First-principles data

[HISS] hcp Ti, -1% uniaxial strain along [0001]: computed E_gap = 0.00 eV; vs measured: unstrained Ti (P63/mmc): band gap = 0 eV (a metal, no gap)
[PBEsol] Sc₂EuO₄I [P4/mmm]: elastic stiffness coefficient c11 = 206.7 GPa, elastic stiffness coefficient c12 = 77.71 GPa, elastic stiffness coefficient c13 = 22.49 GPa, elastic stiffness coefficient c33 = 93.12 GPa, elastic stiffness coefficient c44 = -3.99 GPa, largest on-site spin moment = 6.042 μB
[LDA] zirconium tantalum nitride (Zr₂TaN₃) [Immm] (remark: doubtful: it includes the strain energy of another functional's geometry): enthalpy of formation = -2.14 eV per atom
[vdW-DF] HfReS2Te2 [P3m1]: enthalpy of formation = -0.60 eV per atom